DFT results

F2Ra2Te in I4/mmm, No. 139 by HSE06 => volume 29.2 Å³/atom
ordered In0.5Ga0.5AlS2Se in Cm, No. 8 by r²SCAN+D3(BJ) => volume 22.1 Å³/atom
RuRhCo2Ni in Cm by PET-OMat-S (machine-learned potential) => volume 12.1 Å³/atom
PdTa4 in Fmmm, No. 69 by PET-MAD-S 1.6 (machine-learned potential) => volume 17.3 Å³/atom
Zr2CoNi2PdGe3 in Amm2 by HSE12s => volume 14.6 Å³/atom
GeSi5VW2 in Fmm2, No. 42 by r2SCAN => volume 13.4 Å³/atom
TaS2 in R-3m by rVV10 => volume 20.4 Å³/atom [observed: TaS2 (Fmm2): volume = 35.06 Å³/atom (diffraction)]
As2Mg2Pd3 in C2/m, No. 12 by MACE-MPA-0 (machine-learned potential) (remark: doubtful: it relaxed to a cell whose proportions differ from the given one's by over 8%) => volume 17.0 Å³/atom
HNa2PZn in P21/m, No. 11 by r²SCAN+D3(BJ)-ATM => volume 16.6 Å³/atom
calcium peroxide (CaO2) in Immm, No. 71 by r2SCAN => volume 12.7 Å³/atom
PbPd2Sc2 in P4/mbm, No. 127 by PBEsol => volume 19.0 Å³/atom
CuSc3 in Immm, No. 71 by r2SCAN => volume 20.8 Å³/atom